First-principles data

Crystal & Symmetry & Method & Remark & Highest Γ-point phonon frequency [cm⁻¹] & measured \\
\hline
In2S3 & R-3c & r2SCAN & without LO-TO splitting & 341 & In2S3 (beta, I41/amd): highest zone-centre phonon 368 cm⁻¹ (300 K, Raman) \\